Simulation summary

* AlInCO (P3m1, #156): PBE+D3 (remark: doubtful: the average over energy may be far from the value at the Fermi level itself, and can even change the other way) density of states within about 0.2 eV of the Fermi energy 0.136 states/eV per atom
* ZnCdMgS3 (P3m1, #156): r2SCAN+D3(BJ) reciprocal of the direction-averaged inverse hole effective mass 0.573 m_0
* CuAuRb2O2 (C2/m, #12): PBE+U+D4 Debye temperature derived from elastic moduli 137.8 K
* PbSi5C6 (P3m1, #156): GFN1-xTB (tight binding) min. optical phonon freq. at Γ (imag. as negative) 69.95 1/cm
* quadruple perovskite Mn4Cu3CaO12 (Im-3, #204): PBE ΔH_f -1.52 eV/atom
* ferroelectric orthorhombic hafnia, +1% uniaxial strain along [100]: HSE06@PBE (remark: doubtful: the k-points may have missed a band edge, or a crossing of bands) calculated bandgap energy 6.25 eV; vs lab value: unstrained HfO2 (phase not stated): band gap 5.8 eV (approximate value)
* layered perovskite distrontium ruthenate (I4/mmm, #139), -1.6% biaxial strain in the (001) plane: SevenNet-l3i5 (machine-learned potential) mean atomic volume 13.8 A^3/atom; vs lab value: unstrained Sr2RuO4 (I4/mmm): volume 13.60 Å³/atom (diffraction)
* TiSi3O8 (P3, #143), at 1.5 GPa: MACE-MPA-0 (machine-learned potential) mean atomic volume 16.8 A^3/atom